DFT results

## hexagonal Ag1 H1 (space group P63mc)
LDA results
cell volume per atom: 11 Å³ per atom

## tetragonal Eu1 Pd2 Sn2 (space group P4/nmm), (100) plane strained biaxially by +1.5%
PBEsol results
cell volume per atom: 22 Å³ per atom

## trigonal Au1 Cu1 Sn2 (space group P-3m1), (10-10) plane strained biaxially by -1.5%
PET-MAD-S 1.6 (machine-learned potential) results
cell volume per atom: 20 Å³ per atom

## zinc-blende SnC (space group F-43m)
PET-OMAD-S+D3(BJ) (machine-learned potential) results
cell volume per atom: 16 Å³ per atom

## Li2FeBO4 (space group Pc)
PBE+U results
cell volume per atom: 9 Å³ per atom

## KAs4O6I (space group P6/mmm), +0.5% biaxial strain in the (0001) plane
PBE results
cell volume per atom: 20 Å³ per atom
measured: unstrained KAs4O6I (P6/mmm): volume 18.45 Å³/atom (diffraction)

## TaNb2C3 (space group P-6m2)
PBE results
cell volume per atom: 12 Å³ per atom

## ZrN (space group P-6m2)
LAK results
cell volume per atom: 13 Å³ per atom
measured: ZrN (Fm-3m): volume 11.99 Å³/atom (diffraction)

## Dy2NdFe9Al6 (space group P6/mmm)
PBE results
cell volume per atom: 16 Å³ per atom

## orthorhombic Se8 Ta3 W1 (space group Cmmm)
PET-OMAD-S (machine-learned potential) results
cell volume per atom: 22 Å³ per atom

## orthorhombic Ga2 In1 P3 (space group Imm2)
GFN1-xTB (tight binding) results
cell volume per atom: 23 Å³ per atom

## tetragonal N2 Nb1 Zr1 (space group P4/mmm)
PBE results
cell volume per atom: 11 Å³ per atom

## Pb2ZrTiO6 (space group R3m)
SevenNet-0 (machine-learned potential) results
cell volume per atom: 14 Å³ per atom

## trigonal C2 Si1 Ta1 (space group P3m1)
PBEsol results
cell volume per atom: 12 Å³ per atom

## InAuO (space group Cmme), -3% biaxial strain in the (100) plane
PET-MAD-S 1.6 (machine-learned potential) results
cell volume per atom: 20 Å³ per atom

## cubic Mg2 Pb1 (space group Fm-3m), (001) plane strained biaxially by +1.5%
EAM (force field) results
cell volume per atom: 31 Å³ per atom
measured: unstrained Mg2 Pb1 (Fm-3m): volume 26.38 Å³/atom (293 K, diffraction)

## rhombohedral Bi1 Sb3 Se3 Te3 (space group R3m), under 1.5 GPa pressure
rev-vdW-DF2 results
cell volume per atom: 29 Å³ per atom

## monoclinic Al3 Cu1 Ga2 O8 (space group Cm)
PBE results
cell volume per atom: 11 Å³ per atom

## trigonal Al2 C1 N1 Ti4 (space group P-3m1), (10-10) plane strained biaxially by -1.2%
PBEsol results
cell volume per atom: 13 Å³ per atom

## α-Ta2C (space group P-3m1), (0001) plane strained biaxially by +1.2%
PBEsol results
cell volume per atom: 14 Å³ per atom
measured: unstrained Ta2C (P-3m1): volume 13.77 Å³/atom (293 K, diffraction)

## monoclinic Mg1 O3 Zn2 (space group Cm), under uniaxial strain of +2.4% in the [100] direction
PET-OMat-S (machine-learned potential) results
cell volume per atom: 12 Å³ per atom

## monoclinic S1 Te2 Zn3 (space group Cm), (010) plane strained biaxially by -1.5%
PET-OMat-S (machine-learned potential) results
cell volume per atom: 26 Å³ per atom

## β-H2CoO2
optB88-vdW results
cell volume per atom: 8 Å³ per atom

## cubic Ca3 Ga1 (space group Fm-3m)
SevenNet-l3i5 (machine-learned potential) results
cell volume per atom: 30 Å³ per atom